DFT results

| crystal | space group | system | functional | remark | result | experimental value |
|---|---|---|---|---|---|---|
| W₃MoSe₇Te | Cm | substitutional Sb on the W site (site 1 of 3), 1 in 6 | vdW-DF2 | - | theoretical gap between filled and empty levels 0.000 eV | - |
| (112̄0) NaAlSSe surface | R3m | 16.2 Å film | PBE | - | theoretical band gap 1.93 eV | - |
| TaW₃Si₈ | Cmmm | - | PET-MAD-S 1.6 (machine-learned potential) | - | energy of formation -0.32 eV per atom | - |
| InAl₅N₆ | Cm | neutral Al vacancy (site 4 of 5), 36-atom cell | LDA | - | theoretical widest gap near the Fermi level 2.059 eV; theoretical gap between filled and empty levels 0.071 eV | - |
| TiP₂S₆ | Fdd2 | neutral Ti vacancy, 36-atom cell | HSEsol | - | theoretical widest gap near the Fermi level 1.802 eV; theoretical gap between filled and empty levels 1.802 eV | - |
| BN | - | 2D slab | PBE | - | theoretical band gap 4.66 eV | - |
| GaAlO3 | R3m | - | PBE0@PBE | - | theoretical smallest direct gap 4.340 eV | GaAlO3 (alloy, R-3c): band gap = 6.45 eV (film, XPS energy-loss onset) |
| AgCuIn2S4 | I-4 | (100) surface, 14.0 Å film | PBE+D3(BJ) | - | ionization potential 4.98 eV | - |
| BaCdAsF | P4/nmm | substitutional In on the Cd site, 1 in 8 | PBE | - | theoretical widest gap near the Fermi level 0.623 eV; theoretical gap between filled and empty levels 0.000 eV | - |
| (001) W₂Mo surface | I4/mmm | 14.2 Å film | MACE-MPA-0 (machine-learned potential) | - | surface energy 3.99 J/m² | - |
| (001) TiO₂ surface | Pnma | 9.0 Å film | SCAN | - | electron affinity 3.91 eV | TiO2 (rutile, P42/mnm): electron affinity = 3.9 eV (approximate) |
| Li2O | Fm-3m | (311) surface, 12.6 Å film | PBEsol+D3 | - | electron affinity 1.49 eV | - |
| Hf₃Nb₅N₈ | Amm2 | - | PET-MAD-S 1.6 (machine-learned potential) | - | energy of formation -1.48 eV per atom | - |
| Sn₄PbS₃Te₂ | R3m | - | PW91 | doubtful: it includes the strain energy of another functional's geometry | energy of formation -0.44 eV per atom | - |
| Ca₃MgSi₂ | Pn3̄m | - | MACE-MPA-0+D3(BJ) (machine-learned potential) | - | volume 27.1 Å³ per atom | - |
| (100) Mg₂Cd₂HgTeSe₄ surface | C2 | 9.7 Å film | r2SCAN | - | mean distance to the nearest neighbour 2.574 Å; distance between the film's outermost nuclei 8.680 Å; shortest distance between two atoms 2.483 Å | - |
| CdSbS₂Cl | Pnma | - | HSE06 | - | theoretical smallest direct gap 2.462 eV | - |
| B4P2AsSb | Pmm2 | - | PET-OMAD-S (machine-learned potential) | - | volume 13.4 Å³ per atom | - |
| (112̄0) ordered Mg₀.₂Zn₀.₈S surface | R3m | 7.8 Å film | LDA+U | - | electron affinity 3.74 eV | - |
| ordered Na₀.₅Li₀.₅Cl | P4/mmm | - | r2SCAN | doubtful: the result may have an error that comes from the set-up or the analysis | highest zone-centre vibration of the computed cell 411.2 cm⁻¹ | - |
| (010) HfTa₂C₃ surface | Immm | 4.5 Å film | r2SCAN | - | theoretical band gap 0.00 eV | - |
| gamma-TiAl | P4/mmm | - | PBEsol | - | energy of formation -0.41 eV per atom | formation enthalpy = -72.7 kJ/mol, or -0.377 eV per atom |
| Bi₄S₄Br₃Cl | Pm | - | PBE+D3 | - | mean electron mass 0.43 electron masses | - |
| (110) TaRe₂ surface | I4/mmm | 4.5 Å film | PBE | - | density of states within about 0.2 eV of the Fermi level 0.807 states/eV per atom | - |